Simulation summary

When Os$_{\mathrm{Fe}}$ in FeGa$_2$Ru$_3$ in No. 123 (1 in every 4 substituted) is calculated with PBEsol, the a is 2.951 angstrom, the lattice parameter c is 9.068 angstrom, the average nearest-neighbor distance at the 8-coordinate dopant site is 2.603 angstrom and the relative variation of the volume per atom is 1.079 %. We ran HSE06 on chalcostibite copper antimony disulphide and found that its a is 6.058 angstrom, its lattice parameter b is 3.802 angstrom, its lattice parameter c is 14.56 angstrom, its calculated density is 4.941 g/cm3, its mean distance to the closest neighbouring atom is 2.350 angstrom and its average distance from Cu to its 4 nearest neighbors is 2.330 angstrom. As measured, it has a = 6.018, b = 3.796, c = 14.495 Å (diffraction, on the paper's own axes) and a density of 4.95 g/cm³ (chalcostibite, natural mineral). When Al$_{\mathrm{Si}}$ (next to 4 Si) in Ge$_2$Si$_5$Sn in No. 121 (1 in every 25 substituted) is calculated with r²SCAN, the a is 5.649 angstrom, the lattice parameter c is 11.29 angstrom, the average nearest-neighbor distance at the 4-coordinate dopant site is 2.428 angstrom and the relative variation of the volume per atom is 0.745 %. We ran HSE06 on ScTl2InBr6 in R3 and found that its a is 8.028 angstrom and its lattice parameter c is 20.30 angstrom. We ran r²SCAN on Y substituting for Mg (6-fold site) in Mg3Nb6O11 in P-3m1 (1 in 6) and found that its a is 6.058 angstrom, its lattice parameter c is 7.608 angstrom, its average nearest-neighbor distance at the 6-coordinate dopant site is 2.219 angstrom and its relative variation of the volume per atom is 2.182 %. When ClF$_2$NaSn in No. 11 is calculated with HSE06, the a is 6.324 angstrom, the lattice parameter b is 3.946 angstrom and the lattice parameter c is 8.084 angstrom. We ran r²SCAN on Cr substituting for W in C14 Be2W in P63/mmc (1 in 12) and found that its a is 4.422 angstrom, its lattice parameter c is 7.270 angstrom, its average nearest-neighbor distance at the 16-coordinate dopant site is 2.608 angstrom and its relative variation of the volume per atom is -1.296 %. When Ni$_{\mathrm{Zn}}$ in chalcopyrite zinc germanium diarsenide (dopant: Ni, 25%) is calculated with r²SCAN, the a is 5.622 angstrom, the lattice parameter c is 11.14 angstrom and the relative variation of the volume per atom is -2.312 %. When C substituting for O (next to 1 Rh) in Ba3CaRh2O9 in P-3m1 (1 in 18) is calculated with r²SCAN, the a is 5.861 angstrom, the lattice parameter c is 7.204 angstrom, the mean separation between the doped site and its nearest neighbour (NN) is 1.641 angstrom and the relative variation of the volume per atom is 2.373 %. When Lu$_{\mathrm{Ti}}$ in anatase titanium(IV) oxide (1 in every 10 substituted) is calculated with PBEsol, the a is 3.807 angstrom, the lattice parameter c is 9.702 angstrom, the average nearest-neighbor distance at the 6-coordinate dopant site is 2.138 angstrom and the relative variation of the volume per atom is 3.598 %. We ran r²SCAN on B$_4$GaP$_4$Sb in No. 82 and found that its a is 7.651 angstrom and its lattice parameter c is 4.878 angstrom. We ran r2SCAN+D3(BJ) on skippenite (Bi$_2$Se$_2$Te) in No. 166 and found that its a is 4.235 angstrom and its lattice parameter c is 29.97 angstrom. Experiment gives Bi2Se2Te (R-3m) a = 4.183, c = 29.137 Å (diffraction). When AgO$_3$Pd in No. 65 is calculated with r²SCAN, the a is 7.267 angstrom, the lattice parameter b is 10.45 angstrom and the lattice parameter c is 3.099 angstrom. We ran r²SCAN on CaScCuS2Te in Cmcm and found that its a is 3.836 angstrom, its lattice parameter b is 13.49 angstrom and its lattice parameter c is 10.49 angstrom. When Co substituting for Al (next to 8 Al and 4 Mn) in Mn5Al8 in R3m (1 in 16) is calculated with PBEsol (remark: doubtful), the a is 12.38 angstrom, the lattice parameter c is 7.627 angstrom, the average nearest-neighbor distance at the 12-coordinate dopant site is 2.563 angstrom and the relative variation of the volume per atom is -1.307 %. We ran r²SCAN on Cd$_{\mathrm{Sc}}$ (site 2 of 4) in O$_9$Sc$_4$Sr$_3$ in No. 146 (1 in every 8 substituted) and found that its a is 5.702 angstrom, its lattice parameter c is 23.73 angstrom, its average nearest-neighbor distance at the 6-coordinate dopant site is 2.305 angstrom and its relative variation of the volume per atom is 1.651 %.